monoclinic Mg1 Pd3 Sn1 (space group #15) was studied in r²SCAN, where its net spin moment equals 0.00 μB/atom. orthorhombic Au1 K3 Sn4 (space group #59) was studied in r2SCAN+rVV10, where its net spin moment equals 0.00 μB/atom. SrCaTi2Ge2O10 (space group P21) was studied in r2SCAN+rVV10, where its modulus of rigidity equals 42 GPa and its Young's modulus E equals 113 GPa. La3SbN2 (space group P21/m) (temperature: 600, bands: hse06, carriers: electrons, doping: 19) was studied in AMSET without the carriers' screening of phonons (r2SCAN's bands fitted to HSE06's, with spin-orbit coupling), where its AMSET-calculated electron mobility μe at 600 K equals 9 cm2/V·s, its electron drift mobility along the second-best axis at T = 600 K from AMSET equals 11 cm2/V·s, its ratio of POP to total scattering rate for electrons in the pristine crystal at T = 600 K equals 95 %, its inverse electron lifetime due to polar phonons in the impurity-free crystal at 600 K equals 244.1 per ps, its electron mobility at n = 10¹⁹ cm⁻³ and 600 K (AMSET) equals 9 cm2/V·s and its electron conductivity σn at 600 K (10¹⁹ electrons/cm³, AMSET) equals 14 S/cm. Within r2SCAN+U, rhombohedral C2 Fe1 O6 Zn1 (space group #148) is found to have a modulus of rigidity of 50 GPa and a Young's modulus E of 133 GPa. The (100) surface of Zr5In4Al (space group P4/m) was studied in r²SCAN, where its surface energy per unit area equals 1.52 J/m2. Within r2SCAN+rVV10, cubic Mg1 Nd1 (space group #221) is found to have an E_f of -0.12 eV per atom. Within HSE06, MgHgSeS (space group P3m1) (temperature: 300) is found to have a largest principal value of the lattice thermal conductivity tensor at 300 K (HSE06, phonon BTE) of 3.87 W/mK, an orientation-averaged phonon thermal conductivity at 300 K excluding phonon-isotope scattering (BTE with the HSE06 hybrid functional) of 3.34 W/mK, a τ_4ph⁻¹/τ_tot⁻¹ for heat-carrying phonons at T = 300 K (HSE06, Boltzmann equation) of 28.0 %, a phonon mean-free-path at a normalised accumulated thermal conductivity of 0.5 at 300 K (Peierls–Boltzmann equation, HSE06) of 14.3 nm, a lattice thermal conductivity κa at 300 K (Boltzmann transport, HSE06 hybrid functional) of 3.87 W/mK and a HSE06-BTE κl ∥ b at 300 K of 3.87 W/mK. Within HSEsol, orthorhombic Ag1 Al1 Cd1 Te3 (space group #20) is found to have a net spin moment of 0.00 μB/atom. rutile-type MnF2 was studied in r2SCAN+U, where its net spin moment equals 0.00 μB/atom. Within r²SCAN, LaZn2 (space group Imma) is found to have an E_f of -0.40 eV per atom. In the lab, it shows a formation enthalpy of -101 kJ/mol (give or take 0.061, at 298 K, by solution calorimetry in tin). Within Boltzmann equation in r2SCAN, with B's mass set to 27, tetragonal B1 Cu2 In1 S4 (space group #82) (temperature: 300, mass of: B, mass: 27.0) is found to have a Tr(κph)/3 at T = 300 K from the phonon Boltzmann equation at the r2SCAN level, with one atomic species assigned a different mass of 4.15 W/mK, a lattice thermal conductivity along the most conductive direction at 300 K (BTE, r2SCAN, atomic mass of one element changed) of 4.16 W/mK, a lowest directional κL at 300 K (r2SCAN, phonon BTE, mass of one element altered) of 4.13 W/mK, a lattice thermal conductivity anisotropy κ_max/κ_min at 300 K with one element's mass changed (BTE, r2SCAN) of 1.01, a mean phonon thermal conductivity of the isotopically pure crystal at 300 K from the Boltzmann transport equation in r2SCAN, with the mass of one element altered of 4.18 W/mK and an average phonon linewidth-to-frequency ratio at 300 K from the r2SCAN Boltzmann transport equation with the mass of one element modified of 3.55 %.